With revTPSS, we obtain for K2NiF4-type Ca2GeO4 (I4/mmm, tetragonal) (-0.75% biaxial strain in the (001) plane) a hole mass (harmonic mean over directions) of 1.242 m_e, an energy relative to the unstrained cell of 1.727 meV/atom and a mean in-plane stress, positive in tension of -2.003 GPa. Calculations on Pb6S2SeTe3 (Pmmm) with PET-OMat-S (machine-learned potential) yield a formation energy of -0.43 eV per atom. Calculations on ordered In0.25Al0.75P (Amm2, orthorhombic) (+2% biaxial strain in the (100) plane, other dimensions held) with r2SCAN0 yield a calculated smallest direct gap of 2.992 eV. Calculations on HfAgScS4 (Imma, orthorhombic) (-3% uniaxial strain along [010], other dimensions held) with DFT-HSE06 yield a calculated smallest direct gap of 1.609 eV, an energy relative to the unstrained cell of 7.225 meV/atom and a uniaxial stress, positive in tension of -3.427 GPa. Calculations on InCoY (C2/m, monoclinic) with DFT-r2SCAN yield a lattice constant a of 12.12 Å, a lattice constant b of 4.148 Å, a lattice constant c of 5.008 Å, a density of 7.078 g/cm³, a mean distance to the nearest neighbour of 2.550 Å and a β of the conventional cell of 101.9 °. With PET-OMat-S (machine-learned potential), we obtain for Ru5Co3 (Im-3m) a lowest optical phonon at the zone centre (negative if imaginary) of -191.8 cm⁻¹. With r2SCAN+D3(BJ), we obtain for ReWS4 (P-6m2, hexagonal) a volume of 18.0 Å³ per atom. With HSE06+D3, we obtain for Sn6H16O4P2 (P-1, triclinic) (+1.5% biaxial strain in the (100) plane, other dimensions held) a calculated band gap of 3.55 eV. With DFT-r2SCAN, we obtain for MoZr4HfSi4 (P4/m, tetragonal) (on the lattice of HfTi4MoSi4) a mean distance to the nearest neighbour of 2.487 Å and a mean distance from the Zr site to its 6 nearest neighbours of 2.625 Å. With GFN1-xTB (tight binding), we obtain for In2PAs (R-3m) an elastic constant C44 of 18.29 GPa, a Poisson's ratio (Hill average) of 0.349, a Vickers hardness (empirical estimate) of 2.514 GPa, a longitudinal speed of sound in a polycrystal of 3.805 km/s, a transverse speed of sound in a polycrystal of 1.831 km/s and an elastic Debye temperature of 201.7 K. With WC, we obtain for V2TiBaO8 (P-3m1, trigonal) (remark: without LO-TO splitting) a highest zone-center phonon frequency of 987 cm⁻¹. With mBJ, we obtain for SrRuFeO6 (P-31c) (-4.5% biaxial strain in the (0001) plane) a largest spin moment on one atom of 2.165 μB. With DFT-PBEsol, we obtain for Ta2Ba4O9 (P63/m, hexagonal) a volume of 17.4 Å³ per atom. Experimentally, it has a volume of 17.83 Å³/atom (diffraction). With TPSS, we obtain for ordered HfGe0.5Si0.5O4 (P2/m, monoclinic) a calculated band gap of 1.93 eV. With DFT-r2SCAN, we obtain for Ru5Rh4 (I4/mmm, tetragonal) a density of 12.39 g/cm³, a mean distance to the nearest neighbour of 2.652 Å, a lattice constant a of 8.051 Å, a lattice constant c of 3.791 Å and a mean distance from the Ru site to its 12 nearest neighbours of 2.678 Å. With PET-MAD-S 1.6 (machine-learned potential), we obtain for AlAg6Mg5 (Immm, orthorhombic) a lowest optical phonon at the zone centre (negative if imaginary) of 44.88 cm⁻¹. Calculations on 9R-ZnS with DFT-PBEsol yield a mean electron effective mass of 0.17 electron masses. In experiments on ZnS (phase not stated), the electron mass is 0.28 m_e (at Γ). With LAK, we obtain for BiBaK (F-43m, cubic) a calculated band gap of 0.91 eV. Calculations on Ga2S3 (Cm, monoclinic) with MACE-MPA-0 (machine-learned potential) yield a volume of 25.2 Å³ per atom. Experiment gives Ga2S3 (Cc) a volume of 21.34 Å³/atom (294 K, diffraction). Calculations on Pt3V2S4Se6 (P3m1, trigonal) with rev-vdW-DF2 yield a density of states within about 0.4 eV of the Fermi level of 0.488 states/eV per atom, a spin polarisation near the Fermi level of 64.69 % and a largest spin moment on one atom of 1.327 μB. Calculations on Co3FeSi2 (Cm, monoclinic) (Cm order with 53% unlike pairs) with DFT-PBEsol yield a density of states within about 0.4 eV of the Fermi level of 0.970 states/eV per atom, a spin polarisation near the Fermi level of -29.75 %, a largest spin moment on one atom of 1.319 μB and an energy relative to the C2/m order with 47% unlike pairs of 40.61 meV/atom. With DFT-r2SCAN, we obtain for GaAlO3 (R3c, rhombohedral) a formation energy of -2.73 eV per atom. Calculations on C12H24N2S2 (P-1, triclinic) with DFT (LDA) yield a calculated band gap of 1.82 eV. Calculations on Zn4Ru4MgLi3 (Cm, monoclinic) with WC yield a density of states within about 0.4 eV of the Fermi level of 0.519 states/eV per atom.